{"formula": "Sn3TiS8", "sg": "R-3m", "xc": "PW91", "remark": "without LO-TO splitting", "top zone-centre optical mode [1/cm]": 316}
{"formula": "TeSe5", "sg": "C2", "case": "pressure: 1.5 GPa", "xc": "DFT-PBE", "remark": "without LO-TO splitting", "top zone-centre optical mode [1/cm]": 208}
{"formula": "CuGd2S4", "sg": "I4/mmm", "xc": "SevenNet-0 (machine-learned potential)", "remark": "without LO-TO splitting", "top zone-centre optical mode [1/cm]": 438}
{"formula": "Cu2Co3", "sg": "Immm", "xc": "MACE-MPA-0 (machine-learned potential)", "remark": "without LO-TO splitting", "top zone-centre optical mode [1/cm]": 241}
{"formula": "HgCaOS", "sg": "P63mc", "case": "+0.8% isotropic strain within the (0001) plane", "xc": "DFT-r2SCAN", "remark": "without LO-TO splitting", "top zone-centre optical mode [1/cm]": 523}
{"formula": "B2 ruthenium aluminide", "sg": "Pm-3m", "xc": "DFT-PBE", "remark": "without LO-TO splitting", "top zone-centre optical mode [1/cm]": 308}
{"formula": "hcp scandium", "sg": "P63/mmc", "case": "pressure: 1.5 GPa", "experiment": "Sc (P63/mmc) at ambient pressure: highest zone-centre phonon 230.5 cm⁻¹ (inelastic neutron scattering)", "xc": "DFT-PBE", "remark": "without LO-TO splitting", "top zone-centre optical mode [1/cm]": 237}
{"formula": "AuPAsI", "sg": "Pmm2", "xc": "DFT-PBEsol", "remark": "without LO-TO splitting", "top zone-centre optical mode [1/cm]": 280}
{"formula": "Al3GaN4", "sg": "P-43m", "case": "-2% isotropic strain within the (001) plane", "xc": "DFT-PBE", "remark": "without LO-TO splitting", "top zone-centre optical mode [1/cm]": 715}
{"formula": "Zr2HfSiO8", "sg": "Pmm2", "xc": "MACE-MPA-0 (machine-learned potential)", "remark": "without LO-TO splitting", "top zone-centre optical mode [1/cm]": 712}
{"formula": "antifluorite Mg2Ge", "sg": "Fm-3m", "xc": "DFT-PBEsol", "remark": "without LO-TO splitting", "top zone-centre optical mode [1/cm]": 253}
{"formula": "KI", "sg": "Pm-3m", "case": "+2.4% biaxial strain in the (110) plane", "experiment": "KI (Fm-3m): highest zone-centre phonon 101 cm⁻¹ (film, far-infrared transmission)", "xc": "DFT-PBEsol", "remark": "without LO-TO splitting", "top zone-centre optical mode [1/cm]": 80}